DFT results

## Gd1 La1 Sb1 (space group I4/mmm)
r2SCAN results
volume per atom: 31.9 Å3/atom

## Al1 Ce1 Si1 (space group I4_1md)
r2SCAN results
volume per atom: 22.0 Å3/atom

## (C2H6SBr)2(TeBr6) (space group P-1)
rev-vdW-DF2 results
volume per atom: 18.5 Å3/atom

## MgPt (space group P4/mmm), no spin
r2SCAN results
volume per atom: 15.4 Å3/atom

## Ag3 S2 Tl1 (space group P-3m1)
PBE results
volume per atom: 28.3 Å3/atom
measured: Ag3 S2 Tl1 (Pbcn): volume 21.01 Å³/atom (diffraction)

## Pb1 Pd2 Sn3 (space group R3m)
PBEsol results
volume per atom: 23.0 Å3/atom

## Li2SiF6 (space group P312)
r2SCAN results
volume per atom: 9.7 Å3/atom

## BaSO4 (space group Fm-3m)
HSE06 results
volume per atom: 17.8 Å3/atom
measured: BaSO4 (Pnma): volume 14.45 Å³/atom (diffraction)

## MgMn2B2 (space group Cmmm)
PBEsol results
volume per atom: 9.7 Å3/atom

## Cr1 Si6 Ti2 (space group P222_1), NM calculation
r2SCAN results
volume per atom: 13.1 Å3/atom

## SrMnP2 (space group Cmme)
r2SCAN results
volume per atom: 21.9 Å3/atom

## Nb2 Se3 (space group P2_1/m)
r2SCAN results
volume per atom: 20.6 Å3/atom
measured: volume 20.02 Å³/atom (diffraction)

## Bi1 Fe1 K1 O6 Os1 (space group R3)
r2SCAN results
volume per atom: 12.6 Å3/atom

## Co1 Fe3 O6 (space group P-1)
r2SCAN+U results
volume per atom: 10.9 Å3/atom

## Al1 F4 Li1 (space group C222_1)
r2SCAN results
volume per atom: 10.8 Å3/atom

## Cr1 F6 Li1 V1 (space group R3)
r2SCAN results
volume per atom: 11.4 Å3/atom

## Mn1 Na1 Sb1 (space group P4/nmm)
PBE results
volume per atom: 24.1 Å3/atom

## Ca6HgPbO2 (space group Fm-3m)
r2SCAN results
volume per atom: 22.5 Å3/atom

## O4 Sc1 Ta1 (space group P-1)
r2SCAN results
volume per atom: 10.9 Å3/atom

## Fe3 Ge1 O12 Sm4 (space group R-3)
HSE06 results
volume per atom: 11.5 Å3/atom

## Be1 Si1 Ti1 (space group P6_3/mmc)
PBE results
volume per atom: 12.7 Å3/atom

## Sn(SCN)2 (space group P-1)
r2SCAN+rVV10 results
volume per atom: 19.5 Å3/atom
measured: volume 19.85 Å³/atom (diffraction)

## Ba1 Co1 O4 Si1 (space group Cc)
PBEsol results
volume per atom: 14.7 Å3/atom

## (NH4P)(PNH2F2) (space group Pc)
r2SCAN+D4 results
volume per atom: 11.0 Å3/atom